hexagonal In₂TeSe [P6₃mc], Sn(In) center (next to 1 In and 3 Se), 1 in 16 | rev-vdW-DF2 (remark: doubtful: the moment doesn't fit the electron count, so bands are partly filled on this k-mesh) | net spin moment of the cell 0.556 μB | largest spin moment on one atom 0.079 μB
wurtzite AlN [P6₃mc] | DFT (PBEsol) | bulk modulus 201 GPa [lab value: bulk modulus 200 GPa (polycrystal, ultrasonic)]
(112̄0)-oriented wurtzite InN surface, 9.0 Å film | DFT (PBEsol) | ionization potential 5.42 eV
Rb2KNaS6 [Cm] | DFT (PBEsol) | formation energy -0.79 eV/atom
(0 1 0)-oriented orthorhombic Sr₃As₄ surface [Fdd2], 8.9 Å film | DFT (PBEsol) | ionization potential 3.32 eV
monoclinic Sn₃GeHf₂N₈ [Pm] | HSE06@PBE | computed band gap 1.82 eV
(1 1 0)-oriented tetragonal TiWRh₂ surface [P4/mmm], 3.9 Å film | DFT (PBEsol) | surface energy 2.60 J/m2
(0001)-oriented trigonal WMo₂ surface [P3̄m1], 8.2 Å film | DFT-LDA | density of states within about 0.2 eV of the Fermi level 0.836 states/eV per atom
orthorhombic KFeCl₃ [Pnma] | DFT (PBEsol) | lattice constant a 8.584 Å | lattice constant b 3.661 Å | lattice constant c 14.19 Å | density 2.998 g/cm³ | mean distance to the nearest neighbour 2.549 Å | shortest distance between two atoms 2.359 Å [lab value: a = 8.715, b = 3.845, c = 14.15 Å (diffraction, on the paper's own axes)]
(0001)-oriented dhcp Ag surface, 11.7 Å film | DFT (PBE) | density of states within about 0.2 eV of the Fermi level 0.296 states/eV per atom
monoclinic YScGa₄N₆ [Cm], Zn(Ga) center (site 2 of 2), 25% Zn | WC | net spin moment of the cell 0.964 μB | largest spin moment on one atom 0.108 μB
Co6Pd [C2/m], (100) surface, 7.8 Å film | DFT (PBEsol) | magnetic moment 1.59 μB/atom
zinc-blende CdSe | r2SCAN meta-GGA | volume 28.8 Å³/atom [lab value: CdSe (P63mc): volume 28.05 Å³/atom (diffraction)]
L12 Pt₃Fe, neutral V(Pt) center, 32-atom cell, Fe-rich | BLYP (remark: doubtful: it includes the strain energy of another functional's geometry) | formation energy -0.38 eV
RuO2 [P42/mnm], Cl substituting for O, 25% Cl | r2SCAN meta-GGA (remark: doubtful: the average over energy may be far from the value at the Fermi level itself, and can even change the other way) | density of states within about 0.4 eV of the Fermi level 0.495 states/eV per atom
rhombohedral In₂SeS [R3m], two-dimensional structure, 1 layer | PBE0@PBE (remark: doubtful) | electron affinity 3.95 eV
(0001)-oriented hexagonal HfC surface [P6₃/mmc], 7.0 Å film | WC | ionization potential 4.07 eV
monoclinic Al₈PAs₇ [Cm] | revPBE | computed band gap 1.56 eV
MgCdTe2 [P3m1], neutral Mg vacancy, 36-atom cell | r2SCAN meta-GGA | mean outward shift of the defect site's first shell of neighbours -0.126 Å | largest shift of a host atom 0.257 Å
rhombohedral In₂SiS [R3m], neutral In(Si) center, 28-atom cell | r2SCAN meta-GGA | density of states within about 0.4 eV of the Fermi level 0.213 states/eV per atom
(101̄0)-oriented hexagonal Hf₂S surface [P6₃/mmc], 11.6 Å film | DFT (PBE) (remark: doubtful: it includes the strain energy of another functional's geometry) | surface energy 2.18 J/m2
(1 1 0)-oriented orthorhombic Ru₃Ni surface [Pmmm], 6.5 Å film | DFT (PBEsol) | density of states within about 0.2 eV of the Fermi level 1.212 states/eV per atom
Sc2SbAsSe4Te2 [Pm] | HSE06 hybrid DFT | computed band gap 0.81 eV
tetragonal AlIn₂GaAs₄ [P4̄2m] | DFT-LDA | volume 24.8 Å³/atom